Calculated properties

Formula, Symmetry, System, Theory, Result, observed
monoclinic Sr2Mg(BO3)2, "C2/m, No. 12", -, PBE, net magnetic moment μ 0.00 Bohr magnetons per atom, -
cubic CoBe4Al, "F-43m, No. 216", -, r2SCAN, density 3.87 g/cm³; E_compound − E_competing phases -139 meV/atom; crystal binding energy relative to isolated atoms 4.25 eV/atom, -
hexagonal KBaSb, "P63/mmc, No. 194", -, "PBEsol's harmonic phonons, and in part a learned potential's expansion of a structure that it relaxed and DFT didn't", zero-point vibrational correction to Eg -15 meV; band gap renormalization at 300 K relative to the static lattice 33 meV; slope of Eg(T) at T ≈ 300 K 0.165 meV/K, -
PSOF7, P1, no spin, r2SCAN+D4, atomic volume 14.6 Å^3/atom, -
orthorhombic LaNiH4, "Cmcm, No. 63", -, r2SCAN, atomic volume 9.5 Å^3/atom, -
Zr6FeIn2, P-62m, -, r2SCAN, net magnetic moment μ 0.00 Bohr magnetons per atom, -
hexagonal ZrNi3Be2, "P6/mmm, No. 191", -, r2SCAN, formation energy from the elements -0.45 eV/atom, -
rhombohedral sodium niobium oxide, "R3c, No. 161", -, r2SCANh, atomic volume 11.9 Å^3/atom, "volume = 11.93 Å³/atom (84 K, diffraction)"
tetragonal zinc diarsenide, "I4122, No. 98", -, r2SCAN+rVV10, density 5.65 g/cm³; E_compound − E_competing phases 66 meV/atom; crystal binding energy relative to isolated atoms 2.74 eV/atom, "ZnAs2 (monoclinic, P21/c): density = 4.94 g/cm³"
cubic Li2CuSb, "F-43m, No. 216", -, the RPA on formation and cohesion (on PBEsol's orbitals), RPA formation energy -0.51 eV/atom; RPA cohesive energy 2.72 eV/atom, -
tetragonal sodium magnesium trifluoride, "P4/mbm, No. 127", -, r2SCAN, atomic volume 11.3 Å^3/atom, "NaMgF3 (Pnma): volume = 11.15 Å³/atom (4 K, diffraction)"
tetragonal Mn2FeIr5, "P4/mmm, No. 123", -, r2SCAN, atomic volume 13.7 Å^3/atom, -